Simulation summary

PET-OMat-S (machine-learned potential) run on Mn7Co (Pmmm) finished: bulk modulus K = 93 GPa
PBEsol run on Ni3Co3Cu2 (P-4m2, No. 115) finished: electronic DOS in a window of about ±0.2 eV centered on the Fermi energy = 1.302 states/eV per atom, spin polarization P close to the Fermi level = -74.17 %, largest local magnetic moment (spin contribution) = 1.693 μ_B
WC run on PbBa (Cmcm, No. 63) (remark: doubtful) finished: mean Fermi velocity ⟨v_F⟩ = 3.617 10⁵ m/s
PBE+D3 run on In2SeS (P-6m2, No. 187) finished: electron band mass = 0.10 m_e
PBEsol run on Sn2GeSiO8 (C2, No. 5) (remark: doubtful: it includes the strain energy of another functional's geometry) finished: ΔE_f = -1.77 eV/atom
revPBE run on TiVGe2 (Immm, No. 71) finished: electronic DOS in a window of about ±0.4 eV centered on the Fermi energy = 0.668 states/eV per atom
SCAN run on Al10MnTa (P312, No. 149) (remark: doubtful: it includes the strain energy of another functional's geometry) finished: ΔE_f = -0.15 eV/atom
PBEsol run on tin(IV) oxide (P3121, No. 152) finished: volume = 16.5 Å^3/atom; vs experiment: SnO2 (P42/mnm): volume 11.91 Å³/atom (diffraction)
PBE run on Zn2SeTe (P3m1, No. 156) finished: electron band mass = 0.08 m_e
PBEsol run on In2Co3P2 (R-3m, No. 166) finished: density ρ = 7.426 g/cc, average nearest-neighbor distance = 2.300 Å, a-axis length = 5.194 Å, cell parameter along the c axis = 13.45 Å, average distance from the P site to its 3 nearest neighbors = 2.162 Å
GW (G0W0@PBE) run on lithium indate (P-6m2, No. 187) finished: calculated minimum direct band gap = 1.944 eV
PBEsol run on Al2InSc3N6 (Cm, No. 8) finished: calculated band-gap energy = 1.15 eV
PET-OMAD-S (machine-learned potential) run on Al2In3NP4 (R3m, No. 160) finished: bulk modulus K = 79 GPa
LDA run on Ge2ZrSiO6 (P4/mmm, No. 123) finished: volume = 11.4 Å^3/atom
PBEsol run on vanadium(IV) sulfide, two-dimensional structure, biaxial in-plane strain ε = +2.4% (remark: doubtful: the cells may be in different spin or electronic states, so their differences needn't come from the stated change) finished: electronic DOS in a window of about ±0.2 eV centered on the Fermi energy = 0.630 states/eV per atom, strain energy E_s = 8.537 meV/atom, average in-plane stress σ_2D (+ tensile, − compressive) = 2.345 N/m
PBEsol run on titanium(IV) oxide-II (Pbcn, No. 60), under uniaxial strain of -1% in the [001] direction finished: a-axis length = 4.557 Å, b = 5.509 Å, cell parameter along the c axis = 4.830 Å, density ρ = 4.375 g/cc, average nearest-neighbor distance = 1.864 Å, shortest Ti–X distance (X in the first shell) = 1.864 Å; vs experiment: TiO2 (Pbcn): a = 4.531, b = 5.501, c = 4.906 Å (powder, on the paper's own axes); unstrained TiO2 (α-PbO2 type, orthorhombic, Pbcn): density 4350 kg/m³ (theoretical (X-ray) density)